Calculated properties

- face-centered cubic Cu: DFT (PBE) average volume per atom 12.0 A^3/atom [expt.: volume 11.81 Å³/atom (diffraction)]
- Li2AgHF2 (space group P-3m1), -0.75% biaxial strain in the (0001) plane: SevenNet-l3i5 (machine-learned potential) average volume per atom 10.6 A^3/atom
- B4N2AsP (space group P1), under uniaxial strain of +2% in the [001] direction: DFT (PBE) average volume per atom 10.4 A^3/atom
- FeCoNi2B4 (space group Pmm2): PET-OMat-S (machine-learned potential) average volume per atom 7.9 A^3/atom
- CdHg2S3 (space group Cm), -2% biaxial strain in the (100) plane: PET-MAD-S 1.6+D3(BJ) (machine-learned potential) average volume per atom 25.0 A^3/atom
- CoAuIn5Sn (space group P4mm), at 1.5 GPa: SevenNet-0 (machine-learned potential) average volume per atom 22.2 A^3/atom
- BaPbHf2O6 (space group Pmm2): MACE-MPA-0+D3(BJ) (machine-learned potential) average volume per atom 14.5 A^3/atom
- Li3In2 (space group R-3m): DFT (PBE) average volume per atom 19.2 A^3/atom [expt.: volume 19.18 Å³/atom (diffraction)]
- RuCoPtNi (space group Pmmm): MACE-MPA-0 (machine-learned potential) average volume per atom 13.0 A^3/atom
- Al7P3As4 (space group C2): SevenNet-l3i5 (machine-learned potential) average volume per atom 22.2 A^3/atom
- In2Ga2AsSb3 (space group Imm2), at 0.5 GPa: vdW-DF-cx average volume per atom 26.7 A^3/atom
- HfTiTaN3 (space group P-3m1), (0001) in-plane biaxial strain of +1.5%: DFT-LDA average volume per atom 10.3 A^3/atom
- O3-type NaCrS2 (space group R-3m): DFT (PBEsol) average volume per atom 17.4 A^3/atom [expt.: volume 17.67 Å³/atom (4 K, diffraction)]
- C2Ge3Si7 (space group Cm): GFN1-xTB (tight binding) average volume per atom 19.1 A^3/atom
- BaFe2S4 (space group I4/m), under uniaxial strain of -1.5% in the [001] direction: AM05 average volume per atom 19.4 A^3/atom
- Co4Pd (space group Cmcm), under uniaxial strain of -3% in the [100] direction: SevenNet-l3i5 (machine-learned potential) average volume per atom 12.0 A^3/atom
- Al2TaNbO8 (space group Cm), +1.5% biaxial strain in the (001) plane: DFT (PBE) average volume per atom 12.3 A^3/atom
- GeSi5N8 (space group I-4): PET-MAD-S 1.6 (machine-learned potential) average volume per atom 9.8 A^3/atom
- BeGeAs2 (space group R3m): DFT (PBEsol) average volume per atom 19.8 A^3/atom
- Rb3TaO8 (space group I-42m), under uniaxial strain of +1.2% in the [100] direction: DFT (r2SCAN) average volume per atom 16.9 A^3/atom [expt.: unstrained Rb3TaO8 (I-42m): volume 16.76 Å³/atom (diffraction)]
- WReSe4 (space group P-6m2): rev-vdW-DF2 average volume per atom 20.4 A^3/atom
- MnGeO3 (space group R3c), (0001) in-plane biaxial strain of -2.4%: MACE-MPA-0 (machine-learned potential) average volume per atom 10.3 A^3/atom [expt.: unstrained MnGeO3 (Pbca): volume 12.07 Å³/atom (diffraction)]
- CuInC2O6 (space group R-3), (0001) in-plane biaxial strain of +1.5%: PBEsol+D3(BJ) average volume per atom 10.3 A^3/atom
- Na8VP4 (space group Fd-3m): DFT (PBE) average volume per atom 23.2 A^3/atom
- AgAuCuBi (space group P3m1): DFT (PBEsol) average volume per atom 19.2 A^3/atom
- BaSrZrTiO6 (space group P4/n): SevenNet-0+D3(BJ) (machine-learned potential) average volume per atom 13.6 A^3/atom
- LaAlO3 (space group R3m): SevenNet-0+D3(BJ) (machine-learned potential) average volume per atom 13.4 A^3/atom [expt.: LaAlO3 (Pm-3m): volume 11.08 Å³/atom (diffraction)]
- MoNiCuAl (space group Pmmm), (001) in-plane biaxial strain of +1%: PET-OMAD-S (machine-learned potential) average volume per atom 12.9 A^3/atom
- AuAg2Bi2 (space group Cmce): PET-OMAD-S (machine-learned potential) average volume per atom 22.5 A^3/atom
- LaScO3 (space group P3m1): DFT (PBE) average volume per atom 14.2 A^3/atom [expt.: LaScO3 (Pnma): volume 13.31 Å³/atom (diffraction)]
- WMoAl10 (space group P312), at 8 GPa: PET-OMat-S (machine-learned potential) average volume per atom 14.7 A^3/atom
- In2FeAlO6 (space group C2/m): MACE-MPA-0 (machine-learned potential) average volume per atom 11.5 A^3/atom